Calculated properties

Hf4AlC3 [#194]
functional: DFT-r2SCAN
enthalpy of formation: -0.95 eV atom⁻¹

BaCa2Ru2O7 [#136]
functional: r²SCAN+rVV10
crystallographic density Dx: 5.81 g/cc
energy above the convex hull of competing phases: 52 meV/atom
cohesive energy of the solid: 5.61 eV atom⁻¹
total DOS at the Fermi energy: 0.21 per eV per atom

MgTiRuPt [#216]
functional: DFT-r2SCAN
average volume per atom: 14.8 Å^3/atom

Ni2Pt3 [#2]
functional: DFT-r2SCAN
incompressibility: 231 GPa

MgZnSiO4 [#74]
functional: DFT-r2SCAN
enthalpy of formation: -2.60 eV atom⁻¹

L10 PdCd, (101) surface
functional: DFT-r2SCAN
surface formation energy: 1.09 J/m2

Ba2Zr2O5 [#123], neutral oxygen monovacancy
functional: r²SCAN with the RPA's correction
oxygen vacancy energy E_vac with the random-phase approximation (RPA) correction: 6.39 eV

KGaSe2 [#15]
functional: r²SCAN+rVV10
incompressibility: 30 GPa

K2Pd2V2OS7 [#4]
functional: r²SCAN+U+rVV10
incompressibility: 22 GPa

PbTi2O6 [P-31m]
functional: HSEsol
average volume per atom: 11.0 Å^3/atom

Y4Pt9Al24 [P-1], (30-1) surface
functional: DFT-r2SCAN
surface formation energy: 1.67 J/m2

Li2BaSiS4 [I-42m]
functional: an estimate of Ce³⁺'s light (r²SCAN+U ΔSCF and a learned potential's force constants, scaled to measurement)
predicted energy of the 5d–4f luminescence of Ce³⁺: 3.14 eV